We ran r2SCAN on BaZrO3 (space group R-3, #148) and found that its density is 5.60 g/cm³, its energy above competing phases is 126 meV/atom and its cohesive energy is 6.72 eV/atom. In experiments on BaZrO3 (cubic perovskite, Pm-3m), the density is 6.23 g/cm³ (theoretical density).
We ran the study of a defect (r2SCAN, against HSE06's band edges) on interstitial F in fergusonite LuNbO4 (space group C2/c) and found that its defect's formation energy in mid-gap, under the growth that favours it is 1.85 eV and its mid-gap cost of interstitial F from its element is -1.08 eV.
When the (101) C surface (space group Immm, #71) is calculated with HSE06, as a correction to r2SCAN+rVV10, the ionisation energy by HSE06 is 5.66 eV and the electron affinity by HSE06 at the most stable face is 4.26 eV. Measurements on C (diamond, Fd-3m) find an electron affinity of -1.3 eV (hydrogen-terminated surface). Measurements on C60 (fullerite, Fm-3m) find an ionisation energy of 6.2 eV (UPS).
When the (20-21) Ti2AlO surface (space group P6_3/mmc, #194) is calculated with r2SCAN, the surface energy is 1.69 J/m².
We ran the study of doping limits (r2SCAN, against HSE06's band edges) on K2GeSe3 (space group P-1) and found that its n-type doping limit below the conduction-band bottom is 0.37 eV.
When Ce3Cu3Sb4 (space group I-43d, #220) is calculated with r2SCAN (remark: the magnetic order is undecided), the largest atomic moment is 1.00 μB and the magnetisation is 0.00 T.
When Cu2ZnSiS4 (space group Pmn21) is calculated with HSE06, the formation energy is -0.70 eV per atom.
We ran r2SCAN+rVV10 on Bi4InTe7 (space group P-3m1, #164) and found that its net magnetic moment is 0.00 μB per atom.
We ran HSE06+D3 on ZnAlAsS (space group R3m, #160) and found that its calculated least direct gap is 2.34 eV, its calculated band gap with spin-orbit coupling is 2.24 eV, its density is 4.00 g/cm³ and its energy above competing phases is 3 meV/atom.
We ran r2SCAN+rVV10 on AlS (space group R-3m, #166) and found that its net magnetic moment is 0.00 μB per atom.
When Rb2CaF4 (space group I4/mmm, #139) is calculated with r2SCAN+rVV10, the density is 3.54 g/cm³, the energy above competing phases is 9 meV/atom and the cohesive energy is 4.57 eV/atom.
We ran r2SCAN on the (110) surface of ZrFe4Si2 (space group Pnnm) and found that its adsorption energy of O by r2SCAN is -1.262 eV.
When natisite-type Li2VSiO5 is calculated with r2SCAN+U, the free energy of adsorbed OH is 0.06 eV, the overpotential of oxygen evolution is 1.04 V and the free energy of the step from OH to O is 1.04 eV.
When In3CrF6 (space group R-3, #148) is calculated with r2SCAN+U (remark: the magnetic order is undecided), the largest atomic moment is 2.44 μB, the magnetisation is 0.21 T and the lead of parallel spins over the best other order is 0.0 meV per magnetic atom.
We ran PBEsol on CaPt2Zn4 (space group P4_2/mnm, #136) and found that its formation energy is -0.56 eV per atom.
We ran r2SCAN on chalcopyrite BeGeP2 and found that its formation energy is -0.34 eV per atom.
When Mg2OSe (space group P4/nmm, #129) is calculated with HSE06, the calculated band gap is 3.79 eV.
When ScBC (space group Cmcm, #63) is calculated with r2SCAN+rVV10, the shear modulus is 107 GPa and the Young's modulus is 262 GPa.
When MnGe2O6 (space group P42/mnm) is calculated with r2SCAN+U, the volume is 9.3 Å³ per atom.
When SmRh3 (space group Pm-3m, #221) is calculated with r2SCAN (remark: 4f moments left out), the net magnetic moment is 0.00 μB per atom.
When Ag8Hg3RhSn4Se16 (space group Cm, #8) is calculated with r2SCAN, the calculated band gap is 0.00 eV.
When cubic SrTiO3 is calculated with r2SCANh, the band gap by r2SCANh is 3.09 eV. Experimentally, SrTiO3 (Pm-3m) has a band gap of 3.2 eV (powder, photoelectrochemical photocurrent spectrum).
When the (041) CaIrSn2 surface (space group Cmcm, #63) is calculated with r2SCAN, the work function is 3.69 eV.
When Cr5N6 (space group P6_3/mcm, #193) is calculated with r2SCAN+U, the largest atomic moment is 2.32 μB, the magnetisation is 0.00 T and the size of the spin polarisation at Fermi level is 0.00 %.
We ran the study of a defect (r2SCAN+rVV10, against HSE06's band edges) on chlorine at an interstitial site in Hg3ZnS4 (space group P-43m, #215) and found that its defect's formation energy in mid-gap, under the growth that favours it is 1.79 eV and its interstitial's formation energy in mid-gap, from its element is 0.55 eV.
When melonite (NiTe2) is calculated with vdW-DF-cx, the net magnetic moment is 0.00 μB per atom.
When TlNd3Te2 (space group C2/m, #12) is calculated with r2SCAN, the volume is 32.6 Å³ per atom.
We ran MS2 on LaPd2In2 (space group P2_1/m, #11) and found that its density is 8.57 g/cm³ and its states at Fermi level is 0.52 per eV per atom.
We ran r2SCAN on Mo15Os (space group Pm-3m, #221) and found that its formation energy is 0.03 eV per atom.
We ran r2SCAN on Cu24Ti4Mo3ReSe32 (space group I-42m, #121) (remark: the magnetic order is undecided) and found that its net magnetic moment is 0.02 μB per atom.
When YAlSe3 (space group P2_1/c, #14) is calculated with r2SCAN+U ΔSCF, scaled to measurement, the estimated energy of Ce³⁺'s lowest 4f-5d absorption is 2.54 eV.
We ran r2SCAN on CaNb15N16 (space group Fmm2, #42) and found that its formation energy is -1.29 eV per atom.